Calculated properties

formula	symmetry	method	mean atomic volume [Å3/atom]	measured
Mg₃B₆C₈	No. 20	DFT-r2SCAN	9.4	-
half-Heusler NbRuSb	-	DFT-r2SCAN	19.5	-
MgPdBi₂	No. 38	r²SCAN+rVV10	23.2	-
ZnSb₂	No. 141	r²SCAN+rVV10	29.9	-
Ra₃SrSi₂O₈	No. 164	DFT-r2SCAN	16.8	-
α-LiAlH4	P21/c	DFT-r2SCAN	11.2	volume 11.47 Å³/atom (diffraction)
Ba₂WS₅	No. 62	DFT-r2SCAN	27.4	-
ordered BiSb₁.₅P₁.₅	No. 12	r²SCAN+rVV10	28.9	-
GeTeS₄	No. 194	r²SCAN+rVV10	21.8	-
BaZrNbSe₅	No. 2	DFT-r2SCAN	27.1	-
YGaMoO₆	No. 14	DFT-r2SCAN	12.4	-
Mn3IrC	Pm-3m	DFT-r2SCAN	12.0	-